First-principles data

CaPdCd (Pnma) was studied in DFT-r2SCAN, where its volume equals 22 Å³/atom. BaIr2Al2 (P4/nmm) was studied in DFT-r2SCAN, where its volume equals 21 Å³/atom. Within DFT-r2SCAN, YThN$_2$ (R$\bar{3}$m) is found to have a volume of 16 Å³/atom. Within DFT-r2SCAN, TcAlGe (Fdd2) is found to have a volume of 14 Å³/atom. Within DFT-r2SCAN, Pb$_3$HgF$_8$ (Pm$\bar{3}$m) is found to have a volume of 16 Å³/atom. PbCuOBr (P4/nmm) was studied in HSE06+D3, where its volume equals 20 Å³/atom. Within DFT-r2SCAN, pyrochlore lutetium dititanate (Fd$\bar{3}$m) is found to have a volume of 11 Å³/atom. Experiment gives BaSe (Fm-3m) a volume of 35.94 Å³/atom (diffraction). B2 barium monoselenide was studied in r²SCAN+rVV10, where its volume equals 31 Å³/atom. Tm$_3$Y$_2$Pd$_2$Tl (I$\bar{4}$2m) was studied in DFT-r2SCAN, where its volume equals 25 Å³/atom. FeAl$_2$ (Fm$\bar{3}$m) was studied in DFT-r2SCAN, where its volume equals 16 Å³/atom. Measurements on Li2CO3 (C2/c) find a volume of 9.88 Å³/atom (diffraction). Within DFT-r2SCAN, zabuyelite (dilithium carbonate) is found to have a volume of 10 Å³/atom. ordered ThNI$_{0.5}$Br$_{0.5}$ (P4mm) was studied in r²SCAN+rVV10, where its volume equals 24 Å³/atom.